{"formula": "Ba2Au6InGa", "sg": "C2/m", "xc": "r2SCAN", "heat of formation [eV/atom]": -0.56}
{"formula": "Ho2Ru3Ge5", "sg": "Ibam", "xc": "r2SCAN", "CIELAB lightness": 73, "CIELAB a*": -2, "b* coordinate in CIELAB colour space": 0.00, "C*": 2}
{"formula": "Ag4Zn4Al", "sg": "I4/mmm", "xc": "r2SCAN", "450 nm reflectance [%]": 72, "550 nm reflectance [%]": 74, "633 nm reflectance [%]": 75, "650 nm reflectance [%]": 76}
{"formula": "Hf6GaAs2", "sg": "P-62m", "xc": "r2SCAN", "CIELAB lightness": 81, "CIELAB a*": -2, "b* coordinate in CIELAB colour space": 10, "C*": 10}
{"formula": "Fe2NiAl", "sg": "P4/mmm", "xc": "r2SCAN", "Fe 3d PDOS per atom integrated over occupied states": 6.7, "mean energy of the filled iron 3d states measured from the Fermi level [eV]": -2.88, "Ni 3d PDOS per atom integrated over occupied states": 8.9, "mean energy of the filled nickel 3d states measured from the Fermi level [eV]": -2.30, "Al 3p PDOS per atom integrated over occupied states": 2.6, "mean energy of the filled aluminum 3p states measured from the Fermi level [eV]": -4.13}
{"formula": "Sr2Pd3Al5", "sg": "Ibam", "xc": "r2SCAN", "CIELAB lightness": 83, "CIELAB a*": 0.00, "b* coordinate in CIELAB colour space": 15, "C*": 15}
{"formula": "Pd3Bi2Sb", "sg": "Cmcm", "xc": "r2SCAN", "interband ε_2 at 3 eV": 9.1, "interband ε_2 at 5 eV": 5.5}
{"formula": "AuRhF5", "sg": "C2/c", "xc": "r2SCAN", "density of states effective mass for electrons [m_0]": 6.3, "CB effective density of states at 300 K [per cm³]": 4e+20, "gap to the next-higher conduction band in the same spin channel [eV]": 0.10, "absolute energy difference between the majority- and minority-spin conduction band edges [eV]": 0.91, "effective hole mass [m_0]": 2.7, "density-of-states mass m_d* for holes [m_0]": 1.9}
{"formula": "Na2UF6", "sg": "Immm", "xc": "r2SCAN+U", "volume [Å³/atom]": 13.9, "measured": "Na2UF6 (P3): volume = 13.01 Å³/atom (diffraction)"}
{"formula": "Y2Mn4Zn3C3", "sg": "C2/c", "xc": "r2SCAN", "heat of formation [eV/atom]": -0.28}
{"formula": "TaMnPt14", "sg": "P4/mmm", "xc": "r2SCAN", "DOS at the Fermi level [per eV per atom]": 1.06}
{"formula": "Cu2CdGeTe3S", "sg": "Cm", "xc": "r2SCAN+rVV10 shifted to the HSE06 gap", "refractive index at 589 nm at 19° to the c axis": 3.24, "refractive index along the b axis at 589 nm": 3.28, "real part of the refractive index at 589 nm with the electric field 54° off the a axis": 3.52}
{"formula": "ordered Hf0.5Zr0.5Nb2", "sg": "F-43m", "xc": "r2SCAN", "ħω_p (intraband, unscreened) [eV]": 4.48, "lowest plasmon energy [eV]": 12.42, "solar absorptance α_s (opaque) [%]": 35, "daylight transmittance of a 10 nm film [%]": 12, "⟨ε_2^inter⟩ (800–2500 nm)": 41}
{"formula": "ScPaGe2O8", "sg": "I-4m2", "xc": "r2SCAN", "mean atoms-in-molecules (AIM) charge on Sc [e]": 2.20, "mean atoms-in-molecules (AIM) charge on Pa [e]": 3.12, "mean atoms-in-molecules (AIM) charge on Ge [e]": 2.47, "mean atoms-in-molecules (AIM) charge on O [e]": -1.28}
{"formula": "Rh5Sn7", "sg": "I4mm", "xc": "r2SCAN", "bulk elastic modulus [GPa]": 132}
{"formula": "Tl2AgI3", "sg": "R-3", "xc": "r2SCAN+rVV10 shifted to the HSE06 gap", "long-wavelength limit of the optical refractive index n_∞": 2.48, "electronic dielectric constant": 6.16, "RI at 589 nm": 2.66, "birefringence Δn at long wavelengths": 0.025, "birefringence (λ = 589 nm)": 0.030, "ν_d": 11}
{"formula": "Ca3Pt7Ga2", "sg": "R-3m", "xc": "r2SCAN", "DOS at the Fermi level [per eV per atom]": 0.35}
{"formula": "LaPtAuSn2", "sg": "P4/nmm", "xc": "r2SCAN", "ħω_p (intraband, unscreened) [eV]": 5.00, "minimum unscreened plasma energy over polarizations [eV]": 4.17, "lowest plasmon energy [eV]": 11.99, "solar absorptance α_s (opaque) [%]": 44, "daylight transmittance of a 10 nm film [%]": 27, "hyperbolic spectral bandwidth Δ(ħω) [eV]": 0.00}
{"formula": "BaSr2RhIn", "sg": "P4/mmm", "xc": "r2SCAN", "interband ε_2 at 0.5 eV": 26, "interband ε_2 at 0.75 eV": 21, "interband ε_2 at 1 eV": 16, "interband ε_2 at 1.25 eV": 14, "interband ε_2 at 1.5 eV": 13, "interband ε_2 at 2 eV": 10}
{"formula": "Fe2(SeO3)3·H2O", "sg": "P21/c", "xc": "r2SCAN+U", "average Bader volume per Fe atom [Å3]": 7.7, "average Bader volume per H atom [Å3]": 2.3, "average Bader volume per Se atom [Å3]": 16.5, "average Bader volume per O atom [Å3]": 15.1}
{"formula": "Ca8Ir2Pt", "sg": "Cm", "xc": "r2SCAN", "average Bader volume per Ca atom [Å3]": 18.6, "average Bader volume per Ir atom [Å3]": 57.5, "average Bader volume per Pt atom [Å3]": 52.7}
{"formula": "Ti5Rh4Pd", "sg": "Pmmm", "xc": "r2SCAN", "D_calc [g/cm^3]": 8.43}
{"formula": "HfZrTiNi2Pd2As4", "sg": "Pm", "xc": "r2SCAN", "d_NN(Ni–As) [Å]": 2.35, "d_NN(Pd–As) [Å]": 2.51, "d_NN(Ti–As) [Å]": 2.56, "d_NN(Hf–As) [Å]": 2.74, "d_NN(Zr–As) [Å]": 2.75}
{"formula": "CsLiZrSe3", "sg": "P21/m", "xc": "r2SCAN+rVV10", "energy above the hull (EAH) [meV/atom]": 7, "energy of cohesion [eV/atom]": 4.34, "D_calc [g/cm^3]": 4.55}
{"formula": "K3Na3ZnF8", "sg": "R-3m", "xc": "HSE06", "calculated E_g^dir [eV]": 7.18, "calculated band gap in the presence of spin-orbit coupling [eV]": 7.15}
{"formula": "BaPt2Sb2", "sg": "P21/m", "xc": "r2SCAN", "450 nm reflectance [%]": 36, "550 nm reflectance [%]": 43, "633 nm reflectance [%]": 50, "650 nm reflectance [%]": 52}
{"formula": "ZnNiAl4O8", "sg": "R3m", "xc": "r2SCAN+U", "in-plane (ab) hole effective mass [m_0]": 6.5, "effective mass of holes in the c direction [m_0]": 0.92}
{"formula": "HfTaNi4", "sg": "Imma", "xc": "r2SCAN", "450 nm reflectance [%]": 53, "550 nm reflectance [%]": 44, "633 nm reflectance [%]": 42, "650 nm reflectance [%]": 42}
{"formula": "ThIBr", "sg": "P3m1", "xc": "r2SCAN+rVV10", "d_NN(Th–Br) [Å]": 3.05, "d_NN(Th–I) [Å]": 3.20}
{"formula": "CaAu2GaSn", "sg": "P4/nmm", "xc": "r2SCAN", "abs. cross section per particle volume (small sphere in water, 400–700 nm) [μm²/μm³]": 21, "abs. cross section per particle volume (small sphere in water, 700–1350 nm) [μm²/μm³]": 4.1}
{"formula": "PrAu2Si2", "sg": "I4/mmm", "xc": "r2SCAN", "Pr 5d PDOS per atom integrated over occupied states": 2.3, "mean energy of the filled praseodymium 5d states measured from the Fermi level [eV]": -2.94, "Au 5d PDOS per atom integrated over occupied states": 9.6, "mean energy of the filled gold 5d states measured from the Fermi level [eV]": -5.67, "Si 3p PDOS per atom integrated over occupied states": 3.1, "mean energy of the filled silicon 3p states measured from the Fermi level [eV]": -4.08}
{"formula": "Ca2Au5Zn12", "sg": "R-3m", "xc": "r2SCAN", "shortest Zn–Zn bond length [Å]": 2.60, "d_NN(Au–Zn) [Å]": 2.61, "shortest Au–Au bond length [Å]": 2.79, "d_NN(Ca–Au) [Å]": 3.04}